Computed values

[PBE+D3(BJ)] NbSe₂ (space group P6₃/mmc, No. 194), free-standing 2D crystal, 1L nanosheet: formation energy = -0.73 eV/atom
[DFT-r2SCAN] hexagonal Li₃P (11-20) surface (space group P6₃/mmc, No. 194), d_slab = 10.6 Å: ionization potential = 4.31 eV
[SevenNet-l3i5 (machine-learned potential)] sylvanite (AuAgTe₄), Sb_Ag defect, 1 out of 4 (remark: doubtful: it relaxed to a cell whose proportions differ from the given one's by over 8%): substitution energy = 0.28 eV
[HSE06@PBE] InBr (space group Cmcm), Cl substituting for Br, 1 in 12: calculated widest gap near the Fermi level = 1.489 eV, calculated gap between filled and empty levels = 1.489 eV [expt.: undoped InBr (Cmcm): band gap = 2.13 eV (single crystal, 2 K, wavelength-modulated absorption)]
[RPBE] matlockite (PbFCl) (space group P4/nmm), (100) surface, 6.1 Å film: calculated band gap = 3.51 eV [expt.: bulk PbFCl (P4/nmm): band gap = 5.2 eV (single crystal, reflection spectroscopy)]
[DFT-PBE] monoclinic Y2O3 (space group C2/m), (100) surface, 18.2 Å film (remark: doubtful: it includes the strain energy of another functional's geometry): surface energy = 1.17 J/m2 [expt.: Y2O3 (monoclinic, C2/m): mean surface energy = 2.78 J/m² (surface enthalpy)]
[HSE06@PBE] hexagonal CdH₂O₂, free-standing 2D crystal, 1L nanosheet: calculated band gap = 3.89 eV [expt.: CdH2O2 (P-3m1): band gap = 4.45 eV (nanostructure, 40 nm, optical absorption)]
[DFT-PBEsol] Sn₃GeSi₂N₈ (space group Pm, No. 6): lattice constant a = 8.126 Å, lattice constant b = 3.173 Å, lattice constant c = 8.274 Å
[DFT-PBE] InAlGa₂O₆ (space group R3, No. 146): electron effective mass = 0.23 m_e
[DFT-HSE06] In3P2As (space group P3m1), neutral As vacancy, 24-atom cell: calculated gap between filled and empty levels = 0.000 eV
[DFT-PBEsol] Nb₂WMo₂ (space group R-3m, No. 166): volume = 16.2 Å³/atom
[DFT-PBE] VSiC₂ (space group R3m, No. 160), In_V defect, 1 out of 7 (remark: doubtful: it includes the strain energy of another functional's geometry): substitution energy = 1.63 eV
[DFT-PBE] MnO, (110) film, about 9 Å thick, with Co for the outermost Mn: magnetic moment = 1.88 μB/atom
[DFT-r2SCAN] PbSn2SSe2 (space group P3m1), Bi substituting for Pb, 1 in 4: substitution energy = 1.27 eV
[MACE-MPA-0 (machine-learned potential)] Hf₂Sn₂SeS₇ (space group P1, No. 1): shear modulus (Hill average) = 27.02 GPa, Young's modulus (Hill average) = 71.62 GPa, highest zone-centre vibration of the computed cell = 324.5 cm⁻¹, energy of mixing from HfSnS4 and HfSnSe4 in the Pc structure = 7.106 meV/atom, Poisson's ratio (Hill average) = 0.325, longitudinal speed of sound in a polycrystal = 4.207 km/s
[PBE+D4] Bi2Sb2Se3Te3 (space group Pm), sheet, 1 layer (remark: doubtful): ionization potential = 4.87 eV
[rev-vdW-DF2] HfTiSi₄ (space group Amm2, No. 38), neutral V_Ti defect, 30-atom simulation cell: density of states within about 0.4 eV of the Fermi level = 0.242 states/eV per atom
[DFT-r2SCAN] Al4AsSb3 (space group R3m): lattice constant a = 4.282 Å, lattice constant c = 41.98 Å, density = 4.096 g/cm³, mean distance to the nearest neighbour = 2.591 Å, shortest distance between two atoms = 2.469 Å
[DFT-PBE] Ba₂ZnCdO₂Se₂ (space group Pm, No. 6): electron effective mass = 0.29 m_e
[rev-vdW-DF2] 3R-MoSe₂, free-standing 2D crystal, N = 3 layers (remark: doubtful): electron affinity = 4.21 eV
[DFT-PBEsol] Ba₂TeS (space group P4/mmm, No. 123): electron effective mass = 0.36 m_e
[SCAN] willemite-II Si₃N₄, O_N defect, 1 out of 16 (remark: doubtful: it includes the strain energy of another functional's geometry): substitution energy = 1.22 eV
[RPBE] GaNbO₄ (010) surface (space group Cmmm, No. 65), d_slab = 13.4 Å: ionization potential = 6.97 eV
[DFT-PBEsol] α-NaS (space group P-62m), (10-10) surface, 11.0 Å film: mean distance to the nearest neighbour = 2.453 Å, distance between the film's outermost nuclei = 8.771 Å, shortest distance between two atoms = 2.128 Å